Calculated properties

- AgZnVO<sub>4</sub> (I-4, tetragonal), +1.6% (100) biaxial strain: HSE06 lattice parameter c 8.315 angstrom, crystallographic density D<sub>x</sub> 4.310 g/cm3, ⟨d<sub>NN</sub>⟩ 1.840 angstrom, smallest first-neighbour distance of silver 2.405 angstrom, distance from Ag to its farthest first-shell neighbor 2.415 angstrom, ε<sub>zz</sub> (z normal to the (100) plane) -1.880 %
- VF<sub>5</sub> (P4/n, tetragonal): HSE06+D3 (remark: doubtful: two programs disagree under rVV10) lattice parameter c 4.648 angstrom, smallest first-neighbour distance of fluorine 1.688 angstrom
- BaCaF<sub>2</sub> (R-3m, rhombohedral), uniaxial strain ∥ [11-20]: -0.8%: r²SCAN lattice parameter c 18.94 angstrom, crystallographic density D<sub>x</sub> 3.407 g/cm3, ⟨d<sub>NN</sub>⟩ 2.357 angstrom, smallest first-neighbour distance of calcium 2.248 angstrom, distance from Ca to its farthest first-shell neighbor 2.248 angstrom, average transverse strain 0.257 %
- NiS<sub>2</sub> (P-3m1, trigonal): r2SCAN+rVV10 (remark: doubtful) lattice parameter c 4.874 angstrom
- MgGe3S2Se2 (R-3m): r²SCAN (remark: doubtful: two programs disagree under PBEsol) lattice parameter c 37.98 angstrom
- Ga2AlBP4 (P3m1), +1.5% biaxial strain in the (10-10) plane: HSE06 lattice parameter c 12.53 angstrom, crystallographic density D<sub>x</sub> 3.361 g/cm3, ⟨d<sub>NN</sub>⟩ 2.223 angstrom, smallest first-neighbour distance of boron 2.006 angstrom, distance from B to its farthest first-shell neighbor 2.248 angstrom, ε<sub>zz</sub> (z normal to the (10-10) plane) -0.809 %
- MgZn<sub>2</sub>SSe<sub>2</sub> (I-4m2, tetragonal), +2% (100) biaxial strain: r²SCAN lattice parameter c 17.40 angstrom, crystallographic density D<sub>x</sub> 4.104 g/cm3, ⟨d<sub>NN</sub>⟩ 2.443 angstrom, smallest first-neighbour distance of selenium 2.463 angstrom, distance from Se to its farthest first-shell neighbor 2.572 angstrom, ε<sub>zz</sub> (z normal to the (100) plane) -1.431 %
- BeCu<sub>2</sub>Cl<sub>4</sub> (I-42m, tetragonal), P = 8 GPa: HSE06 (remark: doubtful: two programs disagree under PBEsol) lattice parameter c 9.820 angstrom
- lithium niobate-type MgTiO<sub>3</sub>, +2% (10-10) biaxial strain: r²SCAN lattice parameter c 14.02 angstrom, crystallographic density D<sub>x</sub> 3.814 g/cm3, ⟨d<sub>NN</sub>⟩ 1.888 angstrom, smallest first-neighbour distance of oxygen 1.838 angstrom, distance from O to its farthest first-shell neighbor 2.211 angstrom, ε<sub>zz</sub> (z normal to the (10-10) plane) -1.317 %; vs experimental value: MgTiO3 (LiNbO3-type, R3c): a = 5.077, c = 13.716 Å (quenched from 21 GPa and 1600 °C, measured at ambient pressure, powder X-ray diffraction); unstrained MgTiO3 (geikielite, ilmenite type, R-3): density 3.896 g/cm³ (299 K, X-ray diffraction)
- BaMgPt<sub>2</sub>In (F222, orthorhombic): PBEsol lattice parameter c 11.94 angstrom, crystallographic density D<sub>x</sub> 9.699 g/cm3, ⟨d<sub>NN</sub>⟩ 2.841 angstrom, average distance between Mg and its 4 nearest neighbours 2.735 angstrom
- MgAs<sub>4</sub>O<sub>8</sub> (P-1, triclinic): r²SCAN (remark: doubtful: two programs disagree under PBEsol) lattice parameter c 7.102 angstrom
- YScInN3 (P3m1), -2.25% biaxial strain in the (10-10) plane: r²SCAN lattice parameter c 7.839 angstrom, crystallographic density D<sub>x</sub> 6.430 g/cm3, ⟨d<sub>NN</sub>⟩ 2.281 angstrom, smallest first-neighbour distance of indium 2.292 angstrom, distance from In to its farthest first-shell neighbor 2.401 angstrom, ε<sub>zz</sub> (z normal to the (10-10) plane) 1.430 %
- TlAsF6 (R-3), -1.5% biaxial strain in the (11-20) plane: r²SCAN lattice parameter c 7.412 angstrom, crystallographic density D<sub>x</sub> 5.499 g/cm3, ⟨d<sub>NN</sub>⟩ 1.888 angstrom, smallest first-neighbour distance of arsenic 1.741 angstrom, distance from As to its farthest first-shell neighbor 1.743 angstrom, ε<sub>zz</sub> (z normal to the (11-20) plane) 0.946 %; vs experimental value: unstrained TlAsF6 (R-3): a = 7.508, c = 7.674 Å (single crystal, 200 K, single-crystal X-ray diffraction)
- Ca<sub>2</sub>CN<sub>2</sub>BrI (Cm, monoclinic): r²SCAN (remark: doubtful: two programs disagree under PBEsol) lattice parameter c 8.951 angstrom
- MgAg2GeSe4 (I-4), -0.8% uniaxial strain along [100]: HSE06 lattice parameter c 11.46 angstrom, crystallographic density D<sub>x</sub> 5.012 g/cm3, ⟨d<sub>NN</sub>⟩ 2.473 angstrom, smallest first-neighbour distance of selenium 2.373 angstrom, distance from Se to its farthest first-shell neighbor 2.698 angstrom, average transverse strain 0.325 %
- ZnWO<sub>4</sub> (I4<sub>1</sub>/a, tetragonal): r²SCAN (remark: doubtful: two programs disagree under PBEsol) lattice parameter c 11.55 angstrom
- AgAuTlBiCl<sub>6</sub> (R3, rhombohedral): PBEsol (remark: doubtful) lattice parameter c 18.85 angstrom
- LuCuO2 (P63/mmc), -1% biaxial strain in the (10-10) plane: r²SCAN lattice parameter c 11.27 angstrom, crystallographic density D<sub>x</sub> 7.853 g/cm3, ⟨d<sub>NN</sub>⟩ 1.906 angstrom, smallest first-neighbour distance of lutetium 2.218 angstrom, distance from Lu to its farthest first-shell neighbor 2.231 angstrom, ε<sub>zz</sub> (z normal to the (10-10) plane) 0.854 %
- WC-type NbN, -2% (10-10) biaxial strain: PBEsol lattice parameter c 2.799 angstrom, crystallographic density D<sub>x</sub> 8.566 g/cm3, ⟨d<sub>NN</sub>⟩ 2.187 angstrom, smallest first-neighbour distance of niobium 2.187 angstrom, distance from Nb to its farthest first-shell neighbor 2.206 angstrom, ε<sub>zz</sub> (z normal to the (10-10) plane) 1.260 %; vs experimental value: unstrained NbN (P-6m2): a = 2.94, c = 2.79 Å (diffraction); unstrained NbN (fcc, Fm-3m): density 8.47 g/cm³
- scheelite-type SrMoO4 (I41/a), +4.5% biaxial strain in the (100) plane: r²SCAN lattice parameter c 12.52 angstrom, crystallographic density D<sub>x</sub> 4.471 g/cm3, ⟨d<sub>NN</sub>⟩ 1.918 angstrom, smallest first-neighbour distance of molybdenum 1.773 angstrom, distance from Mo to its farthest first-shell neighbor 1.781 angstrom, ε<sub>zz</sub> (z normal to the (100) plane) -4.023 %; vs experimental value: unstrained SrMoO4 (I41/a): a = 5.396, c = 12.025 Å; unstrained SrMoO4 (scheelite, I41/a): density 4.662 g/cm³
- Mg<sub>3</sub>ZnO<sub>4</sub> (P4/mmm, tetragonal), uniaxial strain ∥ [100]: -3%: r²SCAN lattice parameter c 8.515 angstrom, crystallographic density D<sub>x</sub> 4.554 g/cm3, ⟨d<sub>NN</sub>⟩ 2.082 angstrom, smallest first-neighbour distance of oxygen 2.082 angstrom, distance from O to its farthest first-shell neighbor 2.158 angstrom, average transverse strain 0.667 %
- Ca<sub>2</sub>O<sub>2</sub>Cl<sub>3</sub> (C2/m, monoclinic), uniaxial strain ∥ [100]: -1%: r²SCAN (remark: doubtful: two programs disagree under PBEsol) lattice parameter c 6.148 angstrom, smallest first-neighbour distance of oxygen 1.343 angstrom, distance from O to its farthest first-shell neighbor 1.343 angstrom
- CdCN<sub>2</sub> (R-3m, rhombohedral), uniaxial strain ∥ [11-20]: -1.5%: r²SCAN lattice parameter c 14.59 angstrom, crystallographic density D<sub>x</sub> 4.821 g/cm3, ⟨d<sub>NN</sub>⟩ 1.511 angstrom, smallest first-neighbour distance of carbon 1.227 angstrom, distance from C to its farthest first-shell neighbor 1.227 angstrom, average transverse strain 0.428 %; vs experimental value: unstrained CdCN2 (R-3m): a = 3.532, c = 14.555 Å (diffraction)
- GeIn<sub>2</sub>S<sub>2</sub>Te<sub>2</sub> (R3m, rhombohedral): rVV10 (remark: doubtful) lattice parameter c 39.50 angstrom
- LaCuSi<sub>3</sub> (Fmm2, orthorhombic): r²SCAN lattice parameter c 9.309 angstrom, crystallographic density D<sub>x</sub> 5.359 g/cm3, ⟨d<sub>NN</sub>⟩ 2.569 angstrom, average distance between Cu and its 5 nearest neighbours 2.422 angstrom
- Na<sub>3</sub>TeO<sub>3</sub>F<sub>3</sub> (R3, rhombohedral), P = 12 GPa: HSE06 (remark: doubtful: two programs disagree under PBEsol) lattice parameter c 13.25 angstrom, smallest first-neighbour distance of fluorine 1.984 angstrom, distance from F to its farthest first-shell neighbor 1.984 angstrom
- Zr<sub>2</sub>TiCu (P4/mmm, tetragonal), +3% (100) biaxial strain: r²SCAN lattice parameter c 8.039 angstrom, crystallographic density D<sub>x</sub> 6.292 g/cm3, ⟨d<sub>NN</sub>⟩ 2.925 angstrom, smallest first-neighbour distance of copper 2.893 angstrom, distance from Cu to its farthest first-shell neighbor 3.191 angstrom, ε<sub>zz</sub> (z normal to the (100) plane) -2.400 %
- Ir1 Li1 Se2 (R$\bar{3}$m, rhombohedral), (11$\bar{2}$0) in-plane biaxial strain of -3%: r²SCAN lattice parameter c 17.66 angstrom, crystallographic density D<sub>x</sub> 8.302 g/cm3, ⟨d<sub>NN</sub>⟩ 2.534 angstrom, smallest first-neighbour distance of lithium 2.669 angstrom, distance from Li to its farthest first-shell neighbor 2.767 angstrom, ε<sub>zz</sub> (z normal to the (11-20) plane) 1.826 %
- L10 FePt (P4/mmm), +2% uniaxial strain along [100]: r²SCAN lattice parameter c 3.690 angstrom, crystallographic density D<sub>x</sub> 14.84 g/cm3, ⟨d<sub>NN</sub>⟩ 2.685 angstrom, smallest first-neighbour distance of iron 2.685 angstrom, distance from Fe to its farthest first-shell neighbor 2.785 angstrom, average transverse strain -0.539 %; vs experimental value: unstrained FePt (ordered FePt, P4/mmm): a = 2.719, c = 3.722 Å (small tetragonal cell); unstrained FePt (tetraferroplatinum, P4/mmm): density 15.07 g/cm³
- SnGeS<sub>4</sub> (I-4, tetragonal), +3% (100) biaxial strain: HSE06 lattice parameter c 9.674 angstrom, crystallographic density D<sub>x</sub> 3.118 g/cm3, ⟨d<sub>NN</sub>⟩ 2.258 angstrom, smallest first-neighbour distance of sulfur 2.222 angstrom, distance from S to its farthest first-shell neighbor 2.424 angstrom
- YGaCO (R-3m), -4.5% uniaxial strain along [1-100]: r²SCAN lattice parameter c 31.76 angstrom, crystallographic density D<sub>x</sub> 5.814 g/cm3, ⟨d<sub>NN</sub>⟩ 2.065 angstrom, smallest first-neighbour distance of oxygen 1.933 angstrom, distance from O to its farthest first-shell neighbor 1.933 angstrom, average transverse strain 1.115 %
- ScHfTaO<sub>6</sub> (P4<sub>2</sub>nm, tetragonal), uniaxial strain ∥ [100]: +1.5%: r²SCAN lattice parameter c 9.464 angstrom, crystallographic density D<sub>x</sub> 7.615 g/cm3, ⟨d<sub>NN</sub>⟩ 2.015 angstrom, smallest first-neighbour distance of scandium 2.106 angstrom, distance from Sc to its farthest first-shell neighbor 2.125 angstrom, average transverse strain -0.560 %